Formula; Symmetry; Case; Method; Result; expt.
BN; F-43m; +1% (111) biaxial strain; GFN1-xTB (tight binding); volume 6.0 Å³/atom; unstrained BN (F-43m): volume 5.91 Å³/atom (diffraction)
CoIn2Ni3; Cm; -; HSEsol; calculated band gap 0.00 eV; -
S3Sr; P-421m; -; B1WC; calculated band gap 2.56 eV; -
BeHg3SeTe3; Amm2; -; r²SCAN; "lattice constant a 4.402 Å; lattice constant b 8.828 Å; lattice constant c 12.56 Å; density 7.298 g/cm³; mean distance to the nearest neighbour 2.580 Å; shortest distance from Be to its first shell of neighbours 2.460 Å"; -